Computed values

We ran PBE on a neutral Ge-on-Si antisite in GeSi2N4 (I-42d) (28-atom cell) and found that its average outward breathing displacement of the defect's nearest neighbours is 0.096 Å and its greatest distance moved by any host atom is 0.098 Å. When the (110) face of tetragonal Nb₂SiC (P4/mmm) (film thickness 9.7 Å) is calculated with optB88-vdW, the near-Fermi-level density of states (DOS, window half-width ≈ 0.2 eV) is 0.528 states/eV per atom. We ran PET-OMAD-S (machine-learned potential) on the (100) face of tetragonal Ga₂AlP₂Sb (I-4m2) (film thickness 6.1 Å) and found that its surface energy per unit area is 0.76 J m⁻². When the (11-20) surface of YScAl2N4 (R-3m) (4.7 Å film) is calculated with PBEsol, the EA is 3.10 eV. We ran r²SCAN on a (010) thin film of TiGeSi (≈9-Å-thick layer with the outermost Ge substituted by C, indices in the ordered crystal's lattice basis) and found that its work function Φ is 3.46 eV. When the (110) face of zinc blende boron phosphide (film thickness 19.2 Å) is calculated with r²SCAN, the calculated energy band gap is 0.60 eV. In experiments on bulk BP (F-43m), the band gap is 2.0 eV (300 K). When the (100) face of orthorhombic CuSe₂ (copper diselenide) (Pnnm) (film thickness 12.7 Å) is calculated with PBE+D3(BJ) (remark: doubtful: it includes the strain energy of another functional's geometry), the surface energy per unit area is 0.73 J m⁻². We ran PBE on monoclinic ordered Al₀.₂₅Ga₀.₇₅P₀.₂₅As₀.₅Sb₀.₂₅ (Cm) (remark: doubtful: the gap is so narrow that the bands may be inverted) and found that its direction-averaged hole mass mh (harmonic mean) is 0.076 m0. We ran MEAM (force field) on the (0001) face of trigonal Fe-Co compound FeCo₂ (P-3m1) (film thickness 18.5 Å) and found that its surface energy per unit area is 1.91 J m⁻². When the (010) surface of Ga3AlAs4 (Cm) (6.1 Å film) is calculated with PBE, the calculated energy band gap is 0.91 eV. In experiments on Ga0.75Al0.25As (alloy, F-43m), the band gap is 1.81 eV (film, 300 K, direct, reflectivity). We ran rVV10 on PbGeSe2 (P21/m) and found that its maximum phonon frequency at Γ (simulation cell) is 146.4 cm-1. We ran PBE on the point defect v_O× in orthorhombic ZnO (zinc oxide) (Immm) (-1% biaxial (110) strain, 32-atom supercell, O-rich conditions) and found that its defect formation enthalpy ΔHf is 3.88 eV. When orthorhombic scandium zirconium iron telluride Sc₃Zr₃FeTe₂ (Amm2) is calculated with MACE-MPA-0 (machine-learned potential), the average volume per atom is 21.5 Å³ per atom. We ran PBEsol on hcp magnesium and found that its near-Fermi-level density of states (DOS, window half-width ≈ 0.4 eV) is 0.395 states/eV per atom. We ran PBEsol on the (010) face of monoclinic ordered In₀.₄Ga₀.₄Al₀.₂P (Cm) (film thickness 4.0 Å) and found that its EA is 3.76 eV. We ran PBEsol on the (11-20) face of rhombohedral Co-Ag compound CoAg (R-3m) (film thickness 8.0 Å) and found that its surface energy per unit area is 1.37 J m⁻². We ran MACE-MPA-0 (machine-learned potential) on the point defect Al_Si (next to 2 C) in orthorhombic Si₄CGe₃ (Amm2) (sublattice concentration 1/16) and found that its ΔE_sub is -0.66 eV. When the point defect Se_Mo× in trigonal ordered W₀.₅Mo₀.₅Se₀.₅Te₁.₅ (P3m1) (24 atoms per supercell, pure elements as reference) is calculated with rev-vdW-DF2, the defect formation enthalpy ΔHf is 4.00 eV. When a sheet of WMoSe3Te (Pmn21) (1 layer) is calculated with r²SCAN+rVV10 (remark: doubtful: it includes the strain energy of another functional's geometry), the ΔEf is -0.47 eV/atom. When a (100) film of LaMnAs (about 8 Å thick (on the ordered crystal's own axes)) is calculated with PBEsol, the total magnetic moment per atom is 0.53 μ_B/atom. We ran GFN1-xTB (tight binding) on orthorhombic aluminum gallium phosphide AlGa₂P₃ (Cmc2₁) and found that its mixing enthalpy with respect to P63mc GaP and P63mc AlP is -42.12 meV/atom. We ran r²SCAN on the point defect Naᵢ× in tetragonal sodium cadmium arsenide Na₅Cd₂As₃ (I4/mmm) (supercell of 30 atoms) and found that its greatest distance moved by any host atom is 0.184 Å. When the point defect Fᵢ× in orthorhombic ordered Na₀.₅Li₀.₅AlSe₂ (C222₁) (supercell of 32 atoms) is calculated with PBEsol, the total spin moment per cell is 0.989 μ_B and the maximum site-projected spin moment is 0.186 μ_B. When the (110) surface of B2 NiAl (Pm-3m) (10.2 Å film) is calculated with optB86b-vdW (remark: doubtful: it includes the strain energy of another functional's geometry), the surface energy per unit area is 1.87 J m⁻². When a sheet of CuI (P3m1) (1 layer) is calculated with PBE+D3(BJ), the cleavage energy is 0.33 J m⁻². We ran PBE on the (10-10) face of hexagonal ZrSiC₂ (P6₃mc) (film thickness 11.5 Å) (remark: doubtful: it includes the strain energy of another functional's geometry) and found that its surface energy per unit area is 1.13 J m⁻². We ran PBEsol+D3 on the point defect v_Ga× in CuAu-ordered Ga₀.₅Al₀.₅N (supercell of 32 atoms) and found that its total spin moment per cell is 3 μ_B and its maximum site-projected spin moment is 0.224 μ_B. We ran PBEsol on the (110) face of tetragonal Nb-Ni-In compound NbNi₂In (P4/mmm) (film thickness 4.4 Å) and found that its average distance from each atom to its closest neighbor is 2.465 Å, its height difference between the highest and lowest nuclei in the film is 2.584 Å and its shortest nearest-neighbor distance is 2.366 Å. We ran PBEsol on the (11-20) face of rhombohedral ordered In₀.₄Ga₀.₂Al₀.₄As (R3m) (film thickness 6.2 Å) and found that its EA is 4.83 eV. We ran PBE on the point defect Ge_Mn in a sheet of manganese bismuth telluride MnBi₂Te₄ (sublattice concentration 1/4) and found that its a-axis length is 4.341 Å, its out-of-plane distance between the outermost atoms is 10.91 Å, its average nearest-neighbor distance at the 6-coordinate dopant site is 2.998 Å and its relative change in area per atom is 0.382 %. We ran PBE on the point defect In_Ge (site 2 of 3) in monoclinic ordered Ge₀.₃Si₀.₇ (Cm) (11.1% In doping) and found that its a-axis length is 13.14 Å, its cell length b is 3.910 Å, its unit-cell edge length c is 9.700 Å, its average nearest-neighbor distance at the 4-coordinate dopant site is 2.583 Å and its relative change in volume per atom is 1.431 %. We ran PET-MAD-S 1.6 (machine-learned potential) on the point defect v_Zn× in L12 NbZn₃ (Zn-rich limit, 32-atom supercell) and found that its defect formation enthalpy ΔHf is 2.04 eV.